Computed values

Within DD-RSH-CAM, KNa2PO3S (space group Cm, #8) (-1.5% biaxial strain in the (001) plane, other dimensions held) is found to have a calculated smallest valence-to-conduction band gap at the same k-point of 7.873 eV. CdSnSSe (space group P-6m2, #187) (on the lattice of CdPbSSe) was studied in rev-vdW-DF2 (remark: without LO-TO splitting), where its highest-frequency Γ mode without LO–TO splitting equals 207 cm⁻¹. the magnesium cadmium zinc sulfide Mg2CdZnS4 (space group R3m, #160) was studied in PBEsol+D3(BJ), where its orientationally averaged effective hole mass (harmonic average) equals 1.138 m₀. intermetallic Y2Ga (space group I4/mmm, #139) was studied in DFT-r2SCAN, where its basal-plane ρλ equals 15.16 10⁻¹⁶ Ω m² and its out-of-plane (c-axis) ρλ product equals 36.81 10⁻¹⁶ Ω m². MgSc2GeO6 (space group P-3m1, #164) (+0.8% biaxial strain in the (0001) plane) was studied in DFT-r2SCAN, where its lattice strain perpendicular to the (0001) planes equals -1.483 %. In5N4As (space group I-4m2) was studied in DFT-PBEsol, where its DOS within ~0.2 eV of E_F equals 0.154 states/eV per atom, its Hill shear modulus equals 32.56 GPa, its VRH-averaged elastic modulus E equals 88.94 GPa, its single-crystal elastic constant C11 equals 160.6 GPa, its single-crystal elastic constant C12 equals 79.02 GPa and its single-crystal elastic constant C13 equals 95.90 GPa. Within DFT-HSE06, intermetallic Pd2Tl3 (space group P-3m1, #164) (-1.6% biaxial strain in the (10-10) plane) is found to have a lowest zone-centre optic mode frequency (negative when imaginary) of 53.88 cm⁻¹. In experiments on NbN (P63/mmc), the volume is 10.55 Å³/atom (diffraction). δ′-NbN (space group P63/mmc) was studied in DFT (LDA), where its cell volume per atom equals 10.2 A^3/atom. In experiments on unstrained GaP (F-43m), the highest zone-centre phonon is 366 cm⁻¹ (300 K, infrared reflectivity). hexagonal gallium monophosphide (+1.5% biaxial strain in the (11-20) plane) was studied in DFT-r2SCAN (remark: without LO-TO splitting), where its highest-frequency Γ mode without LO–TO splitting equals 361 cm⁻¹. BeMg3SeTeS2 (space group Cm, #8) (+1.6% uniaxial strain along [010], other dimensions held) was studied in DFT-PBEsol, where its E_strained − E_unstrained equals 1.507 meV per atom and its uniaxial stress (tension positive) equals 1.276 GPa. Within DFT-PBEsol, AlAsTe2 (space group R3m, #160) is found to have a crystal density of 5.881 g/cc, an average distance from each atom to its closest neighbor of 2.819 Å, a cell parameter a of 3.934 Å, a cell length c of 22.57 Å and a mean distance between the aluminum site and the 6 closest atoms of 2.931 Å. Within rev-vdW-DF2, intermetallic Mg3ZnZr4Bi4 (space group I4mm, #107) is found to have a DOS within ~0.4 eV of E_F of 0.459 states/eV per atom.